According to hybrid DFT (HSE06), omeiite (OsAs2) has a calculated E_gap of 1.28 eV. Measurements on OsAs2 (Pnnm) find an optical gap of 0.9 eV (298 K, approximate, diffuse reflectance).
At the DFT (r2SCAN) level, orthorhombic Cr3GeC in Cmcm shows a calculated E_gap of 0.00 eV.
According to DFT (r2SCAN), tetragonal HoNiBi in P4/nmm (spin-unpolarized) (remark: 4f levels left out) has a calculated E_gap of 0.00 eV.
According to DFT (r2SCAN), rhombohedral ordered Rb0.5K0.5SiH3 in R-3m has a calculated E_gap of 2.72 eV.
At the DFT (r2SCAN) level, Ta4Nb2Hg3C3 in P-3m1 shows a calculated E_gap of 0.00 eV.
According to hybrid DFT (HSE06), trigonal CaZn2As2 in P-3m1 has a calculated E_gap of 1.30 eV.
According to hybrid DFT (HSE06), monoclinic RbAcMo2O8 in C2/m has a calculated E_gap of 5.50 eV.
At the rev-vdW-DF2 level, PbBrCl3 in I4mm shows a calculated E_gap of 0.00 eV.
At the DFT (r2SCAN) level, trigonal Ba5Ta2Sb2O15 in P-3m1 shows a calculated E_gap of 1.74 eV.
According to DFT (r2SCAN), KB3Cl3 in R-3 has a calculated E_gap of 3.27 eV.
At the DFT (r2SCAN) level, orthorhombic Cs2LiVO4 in Cmc21 shows a calculated E_gap of 4.41 eV. In experiments on it, the band gap is 3.7 eV (orthorhombic Cmc21, powder, UV-vis-NIR diffuse reflectance).
According to DFT (r2SCAN), tetragonal Ba(OH)Br·2H2O in P4/nmm has a calculated E_gap of 5.48 eV.
According to DFT (r2SCAN), orthorhombic AcOs2B2 in Fddd has a calculated E_gap of 0.00 eV.
At the PBE0 level, CaHgO2 in R-3m shows a calculated E_gap of 4.61 eV.
According to DFT (r2SCAN), TiReP in P-62m has a calculated E_gap of 0.00 eV.
According to r2SCAN+rVV10, orthorhombic Be9Te6Se2Br2 in P222 has a calculated E_gap of 2.07 eV.
At the hybrid DFT (HSE06) level, orthorhombic ThSnF8 in Pmm2 shows a calculated E_gap of 5.45 eV.
At the DFT (r2SCAN) level, NdCdPO in R-3m (remark: 4f levels left out) shows a calculated E_gap of 1.53 eV.
At the r2SCAN+rVV10 level, orthorhombic CuSe3I in Pmna shows a calculated E_gap of 1.15 eV. Experiment gives CuSe3I (R-3m) an optical gap of 2.0 eV (single crystal, 298 K, approximate value, spectral reflectance).
At the r2SCAN+rVV10 level, rhombohedral Ca6WH12 in R-3 shows a calculated E_gap of 0.67 eV.
At the DD-r2SCANH with spin-orbit coupling level, orthorhombic ordered K2Mg0.5Cd0.5O2 in I222 shows a calculated E_gap of 5.00 eV.
According to hybrid DFT (HSE06), triclinic CsAu(IO3)4 in P-1 has a calculated E_gap of 3.16 eV. As measured, CsAu(IO3)4 (C2) has a band gap of 2.6 eV.
At the DFT (r2SCAN) level, trigonal Pt3CuB in P3m1 shows a calculated E_gap of 0.00 eV.
At the r2SCAN+rVV10 level, cubic Co(CN)3 in Fm-3m shows a calculated E_gap of 2.93 eV.